Crystal & Space group & System & measured & Method & Remark & Result \\
\hline
rhombohedral AlInZn₃Se₆ & R3 & - & - & PBEsol & - & calculated widest gap near the Fermi level 1.282 eV; calculated gap between filled and empty levels 1.282 eV \\
monoclinic Al₃B₃P₄As₂ & Cm & - & - & HISS & - & calculated widest gap near the Fermi level 1.541 eV; calculated gap between filled and empty levels 1.541 eV \\
LuAlNb2O8 & P1 & neutral O vacancy (site 8 of 8), 36-atom cell & - & DD-PBE0 & - & calculated widest gap near the Fermi level 3.017 eV; calculated gap between filled and empty levels 2.602 eV \\
monoclinic In₂Te₃ & Cm & - & In2Te3 (F-43m): band gap = 1.2 eV & HSE06 & - & calculated widest gap near the Fermi level 0.903 eV; calculated gap between filled and empty levels 0.903 eV \\
monoclinic Pt₂Hf₃Se₁₀ & C2/m & - & - & HSE06+D3(BJ) & - & calculated widest gap near the Fermi level 0.703 eV; calculated gap between filled and empty levels 0.703 eV \\
cubic WSnCu₆Se₈ & F4̄3m & Pd atom occupying a Cu lattice site, 1/24 substitution & - & HSE06 & - & calculated widest gap near the Fermi level 0.591 eV; calculated gap between filled and empty levels 0.000 eV \\
rhombohedral LaGaO3 & R-3c & - & LaGaO3 (orthorhombic perovskite, Pnma): band gap = 4.4 eV & r2SCAN+D3(BJ)-ATM & - & calculated widest gap near the Fermi level 4.519 eV; calculated gap between filled and empty levels 4.519 eV \\
WO3 & Pbcm & S substituting for O (site 1 of 3), 1 in 24 & undoped WO3 (phase not stated): band gap = 2.8 eV (orthorhombic) & r2SCAN+rVV10 & - & calculated widest gap near the Fermi level 1.081 eV; calculated gap between filled and empty levels 1.081 eV \\
alpha-Li₂O & - & Cd atom occupying a Li lattice site, 6.25% Cd-doped & undoped Li2O (Fm-3m): optical gap = 6.6 eV (optical absorption) & revTPSS & doubtful: the moment doesn't fit the electron count, so bands are partly filled on this k-mesh & calculated widest gap near the Fermi level 2.905 eV; calculated gap between filled and empty levels 0.000 eV \\
KHBr2 & P63/mmc & neutral H interstitial, 32-atom cell & - & HISS & - & calculated widest gap near the Fermi level 3.079 eV; calculated gap between filled and empty levels 2.598 eV; net spin moment of the cell 1 μB; largest spin moment on one atom 0.429 μB \\
orthorhombic BeSiN₂ & - & - & - & GW (G₀W₀@HSE06) & - & calculated widest gap near the Fermi level 7.031 eV; calculated gap between filled and empty levels 7.031 eV \\
tetragonal CrBO₄ & I4̄ & - & - & HSE06 & doubtful & calculated widest gap near the Fermi level 2.438 eV \\
zircon-type ScAsO₄ & I4₁/amd & Si atom occupying an As lattice site, 16.7% Si-doped & - & PBEsol & - & calculated widest gap near the Fermi level 3.479 eV; calculated gap between filled and empty levels 0.000 eV \\
tetragonal VY₂PO₈ & I4̄m2 & S atom occupying an O lattice site (next to 1 P), 1/24 substitution & - & DD-r2SCANH & - & calculated widest gap near the Fermi level 4.882 eV; calculated gap between filled and empty levels 4.882 eV \\
BaP2O4H4 & Ccce & - & - & r2SCAN+D3(BJ) & - & calculated widest gap near the Fermi level 5.554 eV; calculated gap between filled and empty levels 5.554 eV \\
cubic IrRaNaH₆ & F4̄3m & neutral Ra vacancy, supercell of 36 atoms & - & HSE06 & - & calculated widest gap near the Fermi level 2.984 eV; calculated gap between filled and empty levels 0.062 eV; net spin moment of the cell 2 μB; largest spin moment on one atom 0.403 μB \\
ZnTiSiO5 & Cc & - & - & r2SCAN+D3(BJ) & - & calculated widest gap near the Fermi level 3.559 eV; calculated gap between filled and empty levels 3.559 eV \\
triclinic Pb₃MgS₃Se & P1 & neutral Pb vacancy (site 2 of 3), supercell of 32 atoms & - & TASK & - & calculated widest gap near the Fermi level 2.074 eV; calculated gap between filled and empty levels 0.000 eV \\
Ca4LuB3O10 & Cm & neutral O vacancy (site 4 of 6), 36-atom cell & - & DD-RSH-CAM & - & calculated widest gap near the Fermi level 5.228 eV; calculated gap between filled and empty levels 5.228 eV \\
rhombohedral Ag₃SbSe₃ & R3̄ & neutral He in an interstitial position, supercell of 28 atoms & - & mBEEF & - & calculated widest gap near the Fermi level 0.715 eV; calculated gap between filled and empty levels 0.715 eV \\
Zn2SeTe & Pmm2 & Cl substituting for Se (site 2 of 2), 1 in 6 & undoped ZnSe0.5Te0.5 (alloy, F-43m): band gap = 2.12 eV & LDA & - & calculated widest gap near the Fermi level 0.469 eV; calculated gap between filled and empty levels 0.000 eV \\
tetragonal scheelite VBiO₄ & - & In atom occupying a vanadium lattice site, 1/4 substitution & - & B3PW91 & - & calculated widest gap near the Fermi level 2.413 eV; calculated gap between filled and empty levels 2.413 eV \\
orthorhombic Mg₂SiO₄ & Cmc2₁ & Re atom occupying a Mg lattice site (4-fold site), 1/12 substitution & undoped Mg2SiO4 (Pnma): optical gap = 8.4 eV (optical absorption and reflectivity) & r2SCAN & - & calculated widest gap near the Fermi level 1.938 eV; calculated gap between filled and empty levels 1.154 eV \\
tetragonal Sr₂H₂BrI & P4mm & - & - & HSE06 & - & calculated widest gap near the Fermi level 4.459 eV; calculated gap between filled and empty levels 4.459 eV \\
orthorhombic ordered Ga₀.₃₇₅Al₀.₆₂₅P & Amm2 & Zn atom occupying a Ga lattice site (site 2 of 2), 1/6 substitution & - & LDA & - & calculated widest gap near the Fermi level 1.349 eV; calculated gap between filled and empty levels 0.000 eV \\
orthorhombic InCu₃BaS₄ & Ama2 & Sb atom occupying a S lattice site (site 1 of 3), 1/16 substitution & undoped InCu3BaS4 (Ama2): band gap = 2.02 eV (UV-vis diffuse reflectance) & N12 & - & calculated widest gap near the Fermi level 0.996 eV; calculated gap between filled and empty levels 0.000 eV \\
trigonal AgScTe₂ & P3̄m1 & Se atom occupying a Te lattice site, 25% Se-doped & - & rMS-RPBEl & - & calculated widest gap near the Fermi level 0.369 eV; calculated gap between filled and empty levels 0.369 eV \\
tetragonal SrLiP & P4/nmm & neutral Sr vacancy, supercell of 24 atoms & - & HSE06 & doubtful: the moment doesn't fit the electron count, so bands are partly filled on this k-mesh & calculated widest gap near the Fermi level 1.733 eV; calculated gap between filled and empty levels 0.000 eV; net spin moment of the cell 1 μB; largest spin moment on one atom 0.151 μB \\
HgZn5S6 & P3m1 & - & - & r2SCAN & - & calculated widest gap near the Fermi level 1.370 eV; calculated gap between filled and empty levels 1.370 eV \\
monoclinic NbLaBa₂O₆ & C2/m & - & - & BLYP & - & calculated widest gap near the Fermi level 3.187 eV; calculated gap between filled and empty levels 3.187 eV \\
cubic Mg₂GeO₄ & Fd3̄m & Sn atom occupying a Ge lattice site, 1/8 substitution & Mg2GeO4 (spinel, Fd-3m): optical gap = 5.1 eV (film, spectroscopic ellipsometry) & PBEsol & - & calculated widest gap near the Fermi level 3.000 eV; calculated gap between filled and empty levels 3.000 eV \\
monoclinic Bi₂Ge₂O₇ & C2/m & - & - & HISS+SOC & - & calculated widest gap near the Fermi level 3.428 eV; calculated gap between filled and empty levels 3.428 eV \\